{"compound": "phoenicochroite (lead chromate oxide)", "experiment": "Pb2CrO5 (C2/m): band gap = 2.4 eV (film, spectral photoconductivity)", "method": "hybrid DFT (HSE06)", "calculated bandgap energy [eV]": 2.65}
{"compound": "Nb2Ca4O9", "space_group": "P2_1/c, monoclinic", "method": "hybrid DFT (HSE06)", "calculated bandgap energy [eV]": 4.61}
{"compound": "Bi2TmO4Cl", "space_group": "P4/mmm, tetragonal", "method": "GW (G₀W₀@r2SCAN)", "remark": "4f levels left out", "calculated bandgap energy [eV]": 2.96}
{"compound": "BiNdTl2S4", "space_group": "P2/m, monoclinic", "method": "hybrid DFT (HSE06)", "remark": "4f levels left out", "calculated bandgap energy [eV]": 1.36}
{"compound": "GdNa3Cl6", "space_group": "R3, rhombohedral", "method": "hybrid DFT (HSE06)", "calculated bandgap energy [eV]": 6.47}
{"compound": "C5H4NI", "space_group": "Fdd2, orthorhombic", "method": "r2SCAN+rVV10", "calculated bandgap energy [eV]": 3.78}
{"compound": "AgCsH2I4", "space_group": "I222, orthorhombic", "method": "hybrid DFT (HSE06)", "calculated bandgap energy [eV]": 4.10}
{"compound": "PtMn2Sr8N8", "space_group": "C2/m, monoclinic", "method": "hybrid DFT (HSE06)", "calculated bandgap energy [eV]": 0.00}
{"compound": "CuErPbS3", "space_group": "Cmcm, orthorhombic", "method": "hybrid DFT (HSE06)", "remark": "4f levels left out", "calculated bandgap energy [eV]": 2.41}
{"compound": "V2I3Br", "space_group": "C2/m", "method": "hybrid DFT (HSE06)", "calculated bandgap energy [eV]": 3.66}
{"compound": "Rh3NbTa2", "space_group": "P4/mmm, tetragonal", "method": "DFT (r2SCAN)", "calculated bandgap energy [eV]": 0.00}
{"compound": "tetragonal La-327", "method": "hybrid DFT (HSE06)", "calculated bandgap energy [eV]": 0.00}
{"compound": "Sr4LiSi4N8F", "space_group": "P4nc, tetragonal", "method": "hybrid DFT (HSE06)", "calculated bandgap energy [eV]": 3.53}
{"compound": "NiSiSe", "space_group": "Pca2_1, orthorhombic", "method": "hybrid DFT (HSE06)", "calculated bandgap energy [eV]": 0.36}
{"compound": "C4H4AgF4N2NbO", "space_group": "Cmce, orthorhombic", "method": "hybrid DFT (HSE06)", "calculated bandgap energy [eV]": 2.77}
{"compound": "WTlRbS4", "space_group": "P2_1/m, monoclinic", "method": "hybrid DFT (HSE06)", "calculated bandgap energy [eV]": 2.80}
{"compound": "PuMnAgO6", "space_group": "P-31c, trigonal", "method": "r2SCAN+U", "calculated bandgap energy [eV]": 0.37}
{"compound": "NiCu2SiO5", "space_group": "C2/m, monoclinic", "method": "hybrid DFT (HSE06)", "calculated bandgap energy [eV]": 3.55}
{"compound": "C12H12BIN8Pb", "space_group": "P-1, triclinic", "method": "hybrid DFT (HSE06)", "calculated bandgap energy [eV]": 4.52}
{"compound": "Ag3KRb4F12", "space_group": "I4/mmm, tetragonal", "method": "hybrid DFT (HSE06)", "calculated bandgap energy [eV]": 1.27}
{"compound": "AuGe2S2", "space_group": "C2/m, monoclinic", "method": "r2SCAN+rVV10", "calculated bandgap energy [eV]": 0.00}
{"compound": "Bi2Ba4O", "space_group": "I4mm, tetragonal", "method": "GW (G₀W₀@r2SCAN)", "calculated bandgap energy [eV]": 1.40}
{"compound": "Ga2PdNb", "space_group": "P4/mmm, tetragonal", "method": "DFT (r2SCAN)", "calculated bandgap energy [eV]": 0.00}
{"compound": "CrK2PN4", "space_group": "I-4, tetragonal", "method": "hybrid DFT (HSE06)", "calculated bandgap energy [eV]": 0.59}
{"compound": "Ce2AsI2", "space_group": "P-3m1", "method": "r2SCAN+rVV10", "calculated bandgap energy [eV]": 0.00}
{"compound": "Ag4Mn3O8", "space_group": "R32", "method": "r2SCAN+U", "calculated bandgap energy [eV]": 1.03}
{"compound": "InCo4Y7Ge12", "space_group": "P4/m, tetragonal", "method": "DFT (r2SCAN)", "calculated bandgap energy [eV]": 0.00}
{"compound": "YGa3Al2", "space_group": "C2/c", "method": "DFT (r2SCAN)", "calculated bandgap energy [eV]": 0.00}
{"compound": "Ca2AgO6As", "space_group": "Cmc2_1, orthorhombic", "method": "hybrid DFT (HSE06)", "calculated bandgap energy [eV]": 2.76}
{"compound": "murdochite-type MnMg6O8", "method": "hybrid DFT (HSE06)", "calculated bandgap energy [eV]": 4.52}
{"compound": "Bi2Ca5Sb2", "space_group": "Cmce, orthorhombic", "method": "r2SCAN+rVV10", "calculated bandgap energy [eV]": 0.00}
{"compound": "GaSr3N3", "space_group": "P6_3/m, hexagonal", "method": "GW (G₀W₀@r2SCAN)", "calculated bandgap energy [eV]": 1.43}